First-principles data

According to MACE-MPA-0 (machine-learned potential), Bi2 Ni1 (space group P31m, #157) has a volume of 24.8 Å3/atom. At the SevenNet-0 (machine-learned potential) level, Hf1 Mn1 Os1 V1 (space group F$\bar{4}$3m, #216) shows a volume of 14.9 Å3/atom. At the rev-vdW-DF2 level, Mo1 S4 Ti1 (space group P$\bar{6}$m2, #187) (pressurized to 6 GPa) shows a volume of 16.7 Å3/atom. At the PET-OMat-S (machine-learned potential) level, Ag1 As1 Cl1 In1 (space group I2$_1$2$_1$2$_1$, #24) ((001) in-plane biaxial strain of -1%) shows a volume of 29.7 Å3/atom. At the r2SCAN level, C4 Hf1 Ta3 (space group C2/m, #12) ((100) in-plane biaxial strain of -1%) shows a volume of 11.3 Å3/atom. According to r2SCAN, MgCdTe2 (space group P4/mmm) (-1% uniaxial strain along [001]) has a volume of 27.2 Å3/atom. According to PBEsol, Lu1 Nb1 O8 Si2 (space group I$\bar{4}$m2, #119) ((001) in-plane biaxial strain of +3%) has a volume of 11.2 Å3/atom. Experiment gives ZrO2 (P21/c) a volume of 11.74 Å³/atom (diffraction). At the SevenNet-0 (machine-learned potential) level, monoclinic ZrO$_2$ (space group P2$_1$/c, #14) shows a volume of 12.2 Å3/atom. As measured, PbSnO3 (Fd-3m) has a volume of 15.39 Å³/atom (diffraction). According to PBE, cubic perovskite PbSnO$_3$ has a volume of 14.1 Å3/atom. At the PET-OMAD-S+D3(BJ) (machine-learned potential) level, Al4 As4 In3 P3 (space group R3m, #160) (pressurized to 1.5 GPa) shows a volume of 22.8 Å3/atom. At the PET-OMAD-S (machine-learned potential) level, As2 In7 P5 (space group C2, #5) (ordering with C2 symmetry, 52% of pairs unlike) shows a volume of 26.2 Å3/atom. According to PBE, O6 Si2 Ti1 (space group C2, #5) ((001) in-plane biaxial strain of +0.75%) has a volume of 15.5 Å3/atom.